In the lab, unstrained ZnGa2O4 (Fd-3m) shows an electronic permittivity of 3.78 (single crystal, infrared ellipsometry). In the lab, unstrained ZnGa2O4 (spinel, Fd-3m) shows a refractive index of 2.074 (single crystal, at 300 nm, ellipsometry). spinel ZnGa2O4 (space group Fd-3m) (-1.5% uniaxial strain along [111]) was studied in r2SCAN, where its softest optical mode frequency at q = 0 (negative if unstable) equals 131.7 1/cm, its orientationally averaged electronic relative permittivity εr,∞ equals 3.834, its directionally averaged long-wavelength refractive index equals 1.958 and its optical anisotropy Δn (ne − no) equals -0.014.
Within LDA, orthorhombic SiSe2 (silicon diselenide) (space group #72) (6 GPa) is found to have a softest optical mode frequency at q = 0 (negative if unstable) of 90.60 1/cm.
rhombohedral Cd2Zn5S7 (space group #160) was studied in r2SCAN, where its softest optical mode frequency at q = 0 (negative if unstable) equals 28.87 1/cm, its average lattice thermal conductivity at room temperature equals 8.902 W/m-K, its κph(300 K) perpendicular to the c axis equals 10.09 W/m-K, its κL,c(300 K) equals 6.534 W/m-K and its mean phonon thermal conductivity κph at room temperature, excluding phonon-isotope scattering equals 9.331 W/m-K.
monoclinic Ti4SiO (space group #10) was studied in PBEsol, where its softest optical mode frequency at q = 0 (negative if unstable) equals 26.02 1/cm.
Experimentally, unstrained RbBe2F5 (phase not stated) has a refractive index of 1.332 (mean index). RbBe2F5 (space group C2) (+4.5% shear strain between [001] and [010]) was studied in PBEsol, where its softest optical mode frequency at q = 0 (negative if unstable) equals 42.84 1/cm, its orientationally averaged electronic relative permittivity εr,∞ equals 1.883 and its directionally averaged long-wavelength refractive index equals 1.372.
Within PBEsol, zinc-blende InP (space group F-43m) (+1.8% shear strain between [001] and [110]) is found to have a softest optical mode frequency at q = 0 (negative if unstable) of 293.7 1/cm.
monoclinic Zn4Pb2Se4TeS (space group #8) (at the lattice parameters of Zn4Hg2Se4TeS) was studied in PBEsol, where its softest optical mode frequency at q = 0 (negative if unstable) equals 24.86 1/cm.
Within PBEsol, cubic Co3PdN (space group #221) is found to have a softest optical mode frequency at q = 0 (negative if unstable) of 110.7 1/cm.
Within PET-OMat-S (machine-learned potential), cubic Cu7Al (space group #225) is found to have a softest optical mode frequency at q = 0 (negative if unstable) of 103.4 1/cm.
Within vdW-DF2, SnGeSe4 (space group C2) (remark: doubtful: it relaxed to a cell whose proportions differ from the given one's by over 8%) is found to have a softest optical mode frequency at q = 0 (negative if unstable) of 26.07 1/cm.
orthorhombic Zr3Ti3Te4 (space group #38) (+2% strain along the [100] axis, no transverse cell relaxation) was studied in rVV10, where its softest optical mode frequency at q = 0 (negative if unstable) equals 56.92 1/cm.
Within Stillinger-Weber (force field), wurtzite ZnS (space group P63mc) is found to have a softest optical mode frequency at q = 0 (negative if unstable) of 84.93 1/cm.
cubic Cu3AsS4 (space group #215) (ε_biax = +3% in the (111) plane, all other strains zero) was studied in PBEsol, where its softest optical mode frequency at q = 0 (negative if unstable) equals 82.15 1/cm.
monoclinic SrAsH (space group #11) ((010) in-plane biaxial strain of -0.8%) was studied in PET-OMAD-S (machine-learned potential), where its softest optical mode frequency at q = 0 (negative if unstable) equals 57.77 1/cm.
Within PBEsol, tetragonal BaRuGa3 (space group #107) is found to have a softest optical mode frequency at q = 0 (negative if unstable) of 74.58 1/cm.
Within r2SCAN, monoclinic AlNbO4 (aluminium niobate) (space group #14) is found to have a softest optical mode frequency at q = 0 (negative if unstable) of -73.96 1/cm, an orientationally averaged electronic relative permittivity εr,∞ of 4.883 and a directionally averaged long-wavelength refractive index of 2.210.
Within PET-OMat-S (machine-learned potential), HfS (space group P63/mmc) (on the lattice of TiS) is found to have a softest optical mode frequency at q = 0 (negative if unstable) of 149.4 1/cm.
monoclinic Ag2B2TeS2Se (space group #5) ((001) in-plane biaxial strain of +1.2%) was studied in r2SCAN, where its softest optical mode frequency at q = 0 (negative if unstable) equals 38.93 1/cm, its orientationally averaged electronic relative permittivity εr,∞ equals 8.446 and its directionally averaged long-wavelength refractive index equals 2.906.
hexagonal Ti3Mo3Ge2Si (space group #189) ([0001] axis strained uniaxially by -2%) was studied in PBEsol, where its softest optical mode frequency at q = 0 (negative if unstable) equals 130.7 1/cm.
orthorhombic La2Mn2O3Te2 (space group #71) was studied in PET-OMat-S (machine-learned potential), where its softest optical mode frequency at q = 0 (negative if unstable) equals 38.92 1/cm.
In the lab, ZnSe (F-43m) shows a refractive index of 2.4 (mean value). In the lab, ZnSe (zincblende, F-43m) shows an electronic permittivity of 6.2 (300 K). Within PBEsol+D3(BJ), wurtzite ZnSe (space group P63mc) is found to have a softest optical mode frequency at q = 0 (negative if unstable) of 48.55 1/cm, an orientationally averaged electronic relative permittivity εr,∞ of 7.192 and a directionally averaged long-wavelength refractive index of 2.682.
trigonal MgHgSe2 (space group #156) was studied in r2SCAN, where its softest optical mode frequency at q = 0 (negative if unstable) equals 18.88 1/cm.
orthorhombic Cu2CdVS2Se2 (space group #42) was studied in SevenNet-l3i5 (machine-learned potential), where its softest optical mode frequency at q = 0 (negative if unstable) equals 46.70 1/cm.
monoclinic Pb2Cd2S3Te (space group #8) was studied in PET-MAD-S 1.6 (machine-learned potential), where its softest optical mode frequency at q = 0 (negative if unstable) equals 34.84 1/cm.
Within HSE06, tetragonal Sr3CaCu2 (space group #123) is found to have a softest optical mode frequency at q = 0 (negative if unstable) of 38.75 1/cm.
Ti4MoAl (space group P4/mmm) was studied in PBEsol, where its softest optical mode frequency at q = 0 (negative if unstable) equals 85.18 1/cm.
Within r2SCAN, trigonal Cd2SiO4 (cadmium orthosilicate) (space group #164) is found to have a softest optical mode frequency at q = 0 (negative if unstable) of 27.29 1/cm.
CrB-type calcium monosilicide ([100] axis strained uniaxially by -2%) was studied in SevenNet-0 (machine-learned potential), where its softest optical mode frequency at q = 0 (negative if unstable) equals 122.8 1/cm.
In the lab, unstrained AlAs (F-43m) shows a thermal conductivity of 0.91 W/(cm K). In the lab, unstrained AlAs (zincblende, F-43m) shows a thermal conductivity of 91 W/(m K) (298 K). wurtzite aluminum arsenide ([0001] axis strained uniaxially by +2.4%) was studied in PBEsol, where its softest optical mode frequency at q = 0 (negative if unstable) equals 70.33 1/cm, its average lattice thermal conductivity at room temperature equals 59.23 W/m-K, its κph(300 K) perpendicular to the c axis equals 58.57 W/m-K, its κL,c(300 K) equals 60.55 W/m-K and its mean phonon thermal conductivity κph at room temperature, excluding phonon-isotope scattering equals 59.23 W/m-K.
MgO2 (space group Pa-3) was studied in LDA, where its softest optical mode frequency at q = 0 (negative if unstable) equals 219.1 1/cm, its orientationally averaged electronic relative permittivity εr,∞ equals 3.048, its directionally averaged long-wavelength refractive index equals 1.746 and its optical anisotropy Δn (ne − no) equals 0.000.
Within CHGNet 0.3.0 (machine-learned potential), InGaO3 II is found to have a softest optical mode frequency at q = 0 (negative if unstable) of 74.14 1/cm.
orthorhombic Ca2Fe4B4ON (space group #65) was studied in r2SCAN, where its softest optical mode frequency at q = 0 (negative if unstable) equals 35.34 1/cm.